Computed values

TiW<sub>3</sub> (space group Cmcm) by r2SCAN → ρ 15.75 g/cc, formation energy ΔE<sub>cp</sub> relative to the most competing phases 54 meV/atom, cohesive energy E<sub>c</sub> 7.17 eV atom⁻¹, DOS at the Fermi level 0.90 per eV per atom
KNi2B2 (space group Cmcm) by r2SCAN → average volume per atom 16.5 Å³/atom
orthorhombic perovskite NaPaO<sub>3</sub> by r2SCAN → ρ 6.93 g/cc, formation energy ΔE<sub>cp</sub> relative to the most competing phases 10 meV/atom, cohesive energy E<sub>c</sub> 6.48 eV atom⁻¹
Ti<sub>4</sub>Ta<sub>2</sub>PbC<sub>4</sub>Sb<sub>3</sub> (space group P-3m1) by PBEsol → ρ 8.19 g/cc, formation energy ΔE<sub>cp</sub> relative to the most competing phases 20 meV/atom, DOS at the Fermi level 0.43 per eV per atom
BeSi<sub>30</sub>N<sub>40</sub> (space group Pm) by r2SCAN → theoretical VBM–CBM gap 3.31 eV
Sr<sub>3</sub>ScAlN<sub>4</sub> (space group Pnna) by r2SCAN+rVV10 → formation energy from the elements -1.31 eV atom⁻¹
KC<sub>7</sub>Bi<sub>3</sub> (space group P6/m) by r2SCAN+rVV10 → modulus of rigidity (G) 41 GPa, Young's modulus of elasticity 100 GPa
Ag<sub>3</sub>ZrO<sub>4</sub> (space group C2/m) by r2SCAN → formation energy from the elements -1.44 eV atom⁻¹
NiHf<sub>3</sub>S<sub>6</sub> (space group I4<sub>1</sub>/amd) by r2SCAN → modulus of rigidity (G) 40 GPa, Young's modulus of elasticity 104 GPa
NaLiTlMgSbSe<sub>4</sub> (space group R3m) by r2SCAN → clamped-ion permittivity ε<sub>∞</sub> computed with the r2SCAN functional 8.76
Bi11Sc12SbO36 (space group P1) by r2SCAN → magnetic moment per atom 0.00 μB/atom
CsHf<sub>12</sub>C<sub>3</sub>N<sub>12</sub> (space group C2/m) by PBEsol → average volume per atom 14.9 Å³/atom
Ho<sub>2</sub>Sn<sub>2</sub>O<sub>7</sub> (holmium stannate) (space group Fd-3m) by G₀W₀@r2SCAN (remark: 4f levels left out) → one-shot GW band gap 5.20 eV
Ni<sub>13</sub>Pd<sub>5</sub>In<sub>6</sub>N<sub>4</sub> (space group P4/mmm) by r2SCAN → average volume per atom 12.5 Å³/atom
Sc<sub>15</sub>VRu<sub>8</sub>Pt<sub>8</sub> (100) (space group F-43m) by r2SCAN → surface energy 2.16 J/m2
Pa<sub>2</sub>CuAu<sub>3</sub> (space group P6/mmm) by r2SCAN → modulus of rigidity (G) 61 GPa, Young's modulus of elasticity 159 GPa
Zr<sub>5</sub>RuSb<sub>3</sub> (space group P6<sub>3</sub>/mcm) by r2SCAN → modulus of rigidity (G) 40 GPa, Young's modulus of elasticity 109 GPa
TaPd<sub>3</sub>Au<sub>4</sub> (space group P4mm) by r2SCAN → formation energy from the elements -0.19 eV atom⁻¹
Sc<sub>3</sub>ZrN<sub>4</sub> (space group Cmmm) by r2SCAN+rVV10 → ρ 5.11 g/cc, formation energy ΔE<sub>cp</sub> relative to the most competing phases -1 meV/atom, cohesive energy E<sub>c</sub> 6.97 eV atom⁻¹, DOS at the Fermi level 0.15 per eV per atom
Cs<sub>4</sub>Zr<sub>5</sub>O<sub>12</sub> (0001) (space group R-3m) by r2SCAN+rVV10 → E<sub>vac</sub> − E<sub>VBM</sub> 4.16 eV
ZrOs (space group Pm-3m) by r2SCAN → formation energy from the elements -0.62 eV atom⁻¹
MgZn4O5 (space group I-4) by HSE06 → theoretical minimum direct band gap 2.93 eV; vs observed: Zn0.8Mg0.2O (alloy, Fm-3m): smallest direct gap = 4.73 eV (film, abstract says band gap)
ZnAl<sub>2</sub>SiN<sub>4</sub> (space group Cmc2<sub>1</sub>) by r2SCAN → average volume per atom 10.3 Å³/atom
Ti8Co15Si8 (space group F-43m) by r2SCAN → formation energy from the elements -0.68 eV atom⁻¹
Sc<sub>4</sub>Zr<sub>7</sub>Pb<sub>2</sub>B<sub>20</sub> (space group P-6m2) by PBEsol → magnetic moment per atom 0.00 μB/atom
Zr<sub>4</sub>Au<sub>2</sub>C<sub>3</sub> (space group P-3m1) by r2SCAN → modulus of rigidity (G) 93 GPa, Young's modulus of elasticity 236 GPa
Li<sub>2</sub>PbZn<sub>3</sub>O<sub>6</sub> (10-10) (space group P31m) by r2SCAN+rVV10 → ionization potential (semilocal DFT) 6.25 eV, semilocal electron affinity χ = E<sub>vac</sub> − E<sub>C</sub> 5.31 eV
Zr<sub>9</sub>Be<sub>8</sub>PbSi<sub>8</sub>Bi (space group P2/m) by r2SCAN → ρ 5.87 g/cc, formation energy ΔE<sub>cp</sub> relative to the most competing phases 26 meV/atom, cohesive energy E<sub>c</sub> 5.30 eV atom⁻¹, DOS at the Fermi level 0.21 per eV per atom
YInSe<sub>2</sub> (0001) (space group R-3m) by r2SCAN+rVV10 (remark: may be polar) → surface energy 0.67 J/m2
face-centered cubic gold, spin polarisation off by r2SCAN → formation energy from the elements 0.00 eV atom⁻¹
ZrAsP (space group P4/nmm) by r2SCAN → average volume per atom 17.9 Å³/atom
LaIrIn (space group P-62m) by r2SCAN → formation energy ΔE<sub>cp</sub> relative to the most competing phases 5 meV/atom